Simulation summary

Compound & Symmetry & System & Theory & Remark & ΔH$_f$ [eV/atom] & measured \\
\hline
O6 Pb3 Sn1 & R$\bar{3}$ & - & PBEsol & - & -1.2 & - \\
HfTa2SiGe & Pmc21 & - & MS2 & doubtful: it includes the strain energy of another functional's geometry & -0.5 & - \\
rutile germanium(IV) oxide & - & - & PBEsol & - & -1.8 & formation enthalpy -580.1 kJ/mol (298.15 K) \\
Br2 Cs1 In1 & C2/c & - & optB86b-vdW & doubtful: it includes the strain energy of another functional's geometry & -1.4 & - \\
Pt1 S1 Se1 & R$\bar{3}$m & nanosheet, thickness 1 layer & r2SCAN+rVV10 & doubtful: it includes the strain energy of another functional's geometry & -0.4 & - \\
TiNiAl2 & P3m1 & - & PBEsol & - & -0.2 & - \\
Ag1 Al1 Co2 & P$\bar{6}$m2 & - & HSE06 & doubtful: it includes the strain energy of another functional's geometry & 0.0 & - \\
SrLaAsS & R3m & - & SCAN+rVV10 & doubtful: it includes the strain energy of another functional's geometry & -2.1 & - \\